DFT results

## rhombohedral Ni1 O28 Ti4 V7 in R3
HSEsol results
calculated band gap: 2.3 eV

## AgZn2BO4 in I-42m
HSE06 with spin-orbit coupling results
calculated band gap: 2.1 eV

## orthorhombic Ba1 O11 V6 in Cmcm
r2SCAN+U results
calculated band gap: 0.4 eV

## CdCl2-type nickel dichloride
DFT-HSE06 results
calculated band gap: 4.2 eV
measured: band gap = 4.7 eV (single crystal, 100 K, photoconductivity)

## orthorhombic Cu4 Si4 Y3 in Immm
DFT-r2SCAN results
calculated band gap: 0.0 eV

## monoclinic Mg15 Mo1 O48 Si16 in Cm
DFT-HSE06 results
calculated band gap: 2.8 eV

## BaLa2O2 in I4/mmm
DFT-r2SCAN results
calculated band gap: 0.0 eV

## orthorhombic Ag2 S1 Se2 Sn1 in Cmc2_1
HSE06+D3 results
calculated band gap: 0.9 eV

## Li4Ti3Nb2V3O16 in Cm
DFT-r2SCAN results
calculated band gap: 0.2 eV

## cubic HgCr2O4 (mercury chromite) in Fd-3m
DFT-HSE06 results
calculated band gap: 2.4 eV

## rhombohedral Sn2P2S6 (tin hypothiodiphosphate) in R-3
G0W0 with spin-orbit coupling results
calculated band gap: 2.4 eV

## SbTeSe4 in P2
r2SCAN+rVV10 results
calculated band gap: 0.5 eV

## trigonal Ca1 Ce2 P3 in P-3m1
DFT-r2SCAN results
calculated band gap: 0.0 eV

## Ca3Co2Sn7 in Cmmm
DFT-r2SCAN results
calculated band gap: 0.0 eV

## calciotantite (CaTa4O11)
an optimally tuned hybrid with spin-orbit coupling results
calculated band gap: 5.5 eV
measured: band gap = 4.5 eV (optical transmission)

## cubic Au1 Bi2 in Pa-3
HSE06 with spin-orbit coupling results
calculated band gap: 0.0 eV

## tetragonal O1 Sc1 Si1 in P4/nmm
DFT-r2SCAN results
calculated band gap: 0.0 eV

## triclinic Ru1 Se32 Te7 in P1
DFT-HSE06 results
calculated band gap: 0.7 eV

## orthorhombic BaBeF4 (barium fluoroberyllate) in Pnma
DFT-HSE06 results
calculated band gap: 10.1 eV

## BaTiF6 in R-3m
DFT-HSE06 results
calculated band gap: 6.8 eV

## orthorhombic Br1 Ho1 Se1 in Pmmn
DFT-HSE06 results
remark: 4f levels left out
calculated band gap: 3.2 eV

## hexagonal Au1 Sb1 Sr1 in P6_3/mmc
r2SCAN+rVV10 results
calculated band gap: 0.0 eV

## tetragonal Ge1 La2 Ni4 Sb3 in P-4m2
DFT-r2SCAN results
calculated band gap: 0.0 eV

## CuSi23O48 in P1
DFT-HSE06 results
calculated band gap: 2.0 eV

## orthorhombic Li2 O6 Sn1 Te1 in Pnn2
HSE06+D3 results
calculated band gap: 4.5 eV
measured: band gap = 4.0 eV

## tetragonal Ca16 Ge15 Hf1 N32 in I-4
r2SCANh results
calculated band gap: 4.1 eV

## monoclinic Al1 Bi8 Lu7 O32 in C2
B3LYP results
calculated band gap: 2.3 eV

## TiNbSbO6 in P-1
an optimally tuned hybrid with spin-orbit coupling results
calculated band gap: 3.7 eV

## Ca4MnF10 in I4/m
r2SCAN+U results
calculated band gap: 5.6 eV

## LaScSe3 in Pnma
DFT-HSE06 results
calculated band gap: 0.7 eV

## trigonal Ba1 Br6 Sr2 in P-31m
r2SCAN+rVV10 results
calculated band gap: 5.1 eV

## monoclinic Ge1 Pb2 Se2 Te2 in P2_1/m
DFT-HSE06 results
calculated band gap: 0.3 eV